Computed values

ScTaO4 (P21/c); evGW0@r²SCAN; computed energy band gap 4.47 eV
NaLiSrSiO4 (#82); GW (G0W0@HSE06); computed energy band gap 7.85 eV
beta-cristobalite SiO2 (I-42d), +2% uniaxial strain along [110]; sX-LDA; computed energy band gap 7.31 eV; vs experimental value: SiO2 (P3221): optical gap = 8.5 eV (the onset of absorption, not the exciton's peak, at 80 K, by optical absorption, on a single crystal)
Na6O2S (P-31m); r2SCAN meta-GGA; computed energy band gap 1.46 eV
Hg3SSeTe (#44); rev-vdW-DF2; computed energy band gap 0.00 eV
CsNaZn2P2 (#164); GGA-PBEsol; computed energy band gap 0.61 eV
ZrSHCl (#160), under uniaxial strain of +1.2% in the [1-100] direction; HSE06+D3(BJ); computed energy band gap 2.96 eV
Al (R-3m); HSE06 hybrid DFT; computed energy band gap 0.00 eV; vs experimental value: Al (phase not stated): band gap = 0 eV (a metal, no gap)
Rb2SrCdAs2 (#115); GGA-PBEsol; computed energy band gap 0.53 eV
tetragonal lead titanate; DD-r²SCANH; computed energy band gap 3.39 eV
Ag2TeBr6 (#148); TASK; computed energy band gap 2.77 eV
Ti2Zn2InGa (#187); optB88-vdW; computed energy band gap 0.00 eV
SrCuO2 (#63), under 5 GPa pressure; HSE06 hybrid DFT; computed energy band gap 0.00 eV; vs experimental value: SrCuO2 (Cmcm) at ambient pressure: band gap = 1.42 eV (single crystal, 300 K, polarized absorption)
palladium silicide (#71); HISS; computed energy band gap 0.00 eV; vs experimental value: Pd2Si (P-62m): band gap = 0 eV (a metal, no gap)
LaRhAu2 (#139); HSE06 hybrid DFT; computed energy band gap 0.00 eV
GeSiC2 (P-4m2), +3% biaxial strain in the (001) plane; HSE06 hybrid DFT; computed energy band gap 2.53 eV